Simulation summary

Calculations on Nb2MoO8 in P1 with HSE06 yield a mean atomic volume of 14.0 Å³/atom.

With r2SCAN, we obtain for orthorhombic lanthanum rhodium antimonide (LaRhSb) in Pnma, no. 62 a mean atomic volume of 23.5 Å³/atom.

With r2SCAN, we obtain for ErPdPb in P-62m a mean atomic volume of 22.1 Å³/atom.

With r2SCAN, we obtain for tetragonal samarium palladium antimonide (Sm8Pd7Sb17) in I-4m2, no. 119 (spin-paired calculation) a mean atomic volume of 24.5 Å³/atom.

Calculations on CuTiTe2 in P21/m with r2SCAN yield a mean atomic volume of 23.5 Å³/atom.

With r2SCAN, we obtain for Ca2PbN in P63/mmc (no spin) a mean atomic volume of 23.1 Å³/atom.

Calculations on B2 LaMg with r2SCAN yield a mean atomic volume of 31.5 Å³/atom. Experiment gives LaMg (Pm-3m) a volume of 31.17 Å³/atom (diffraction).

With HSE06, we obtain for trigonal AlGeO3 in P-31m, no. 162 a mean atomic volume of 11.6 Å³/atom.

With r2SCAN, we obtain for orthorhombic Ti3Mn intermetallic in Immm, no. 71 a mean atomic volume of 15.2 Å³/atom.

With MS2, we obtain for RhZn in Pm-3m a mean atomic volume of 13.1 Å³/atom.

Calculations on orthorhombic cesium calcium telluride (Cs2CaTe2) in Ibam, no. 72 with HSE06 yield a mean atomic volume of 50.9 Å³/atom.

Calculations on theta-CuAl2 in I4/mcm with r2SCAN yield a mean atomic volume of 14.4 Å³/atom. In the lab, CuAl2 (I4/mcm) shows a volume of 14.96 Å³/atom (diffraction).

With r²SCAN+rVV10, we obtain for tetragonal zinc beryllium sulfide (Zn4BeS5) in I-4, no. 82 a mean atomic volume of 18.2 Å³/atom.

With r2SCAN, we obtain for monoclinic lithium palladium silicide (LiPd3Si2) in P2_1/m, no. 11 a mean atomic volume of 13.6 Å³/atom.

Calculations on hexagonal Ba3C3N3Rh in P6_3/m, no. 176 with r²SCAN+rVV10 yield a mean atomic volume of 21.3 Å³/atom.

With r2SCAN, we obtain for VCr2B4 in Immm a mean atomic volume of 8.2 Å³/atom.

Calculations on rhombohedral La5SSb4 in R-3m, no. 166 with r²SCAN+rVV10 yield a mean atomic volume of 32.8 Å³/atom.

With r2SCAN, we obtain for BaPt in P63/mmc a mean atomic volume of 31.0 Å³/atom. In experiments on BaPt (P63/mmc), the volume is 30.01 Å³/atom (293 K, diffraction).

Calculations on orthorhombic barium indium telluride (BaIn2Te4) in Cccm, no. 66 with r²SCAN+rVV10 yield a mean atomic volume of 37.8 Å³/atom.

With r²SCAN+rVV10, we obtain for Al5As3Se3 in Pmm2 a mean atomic volume of 23.8 Å³/atom.

Calculations on Ag8MgAl7O16 in P-3m1 with r²SCANh yield a mean atomic volume of 11.0 Å³/atom.

With r²SCAN+rVV10, we obtain for Ag8Cd4MnSn3Se12S4 in Cm a mean atomic volume of 26.1 Å³/atom.

With r2SCAN, we obtain for monoclinic GaGe2LiSe6 in Cc, no. 9 a mean atomic volume of 27.2 Å³/atom.

With r2SCAN, we obtain for hexagonal hafnium indium carbide (Hf3InC2) in P6_3/mmc, no. 194 a mean atomic volume of 15.9 Å³/atom.

With r2SCAN, we obtain for tetragonal lanthanum nickel zinc germanide (La2Ni4ZnGe3) in P-4m2, no. 115 a mean atomic volume of 17.0 Å³/atom.

With r2SCAN, we obtain for orthorhombic Sr2Ni intermetallic in Pnma, no. 62 a mean atomic volume of 37.3 Å³/atom.

Calculations on AgCuHgSiS4 in I-4 with r2SCAN yield a mean atomic volume of 20.7 Å³/atom.

Calculations on orthorhombic Ba3In2O5Te in Pmma, no. 51 (spin-paired calculation) with r2SCAN yield a mean atomic volume of 19.8 Å³/atom.

Calculations on orthorhombic cesium cobalt oxide (Cs2CoO3) in Cmcm, no. 63 with r²SCAN+U yield a mean atomic volume of 22.4 Å³/atom.

Calculations on triclinic ordered Sb2Se2.25S0.75 in P-1, no. 2 with r²SCAN+rVV10 yield a mean atomic volume of 27.2 Å³/atom.

With r2SCAN, we obtain for monoclinic Ti47AuIn16 intermetallic in Cm, no. 8 a mean atomic volume of 18.3 Å³/atom.

Calculations on CaCo2Si3 in I4/mmm with r2SCAN yield a mean atomic volume of 15.0 Å³/atom.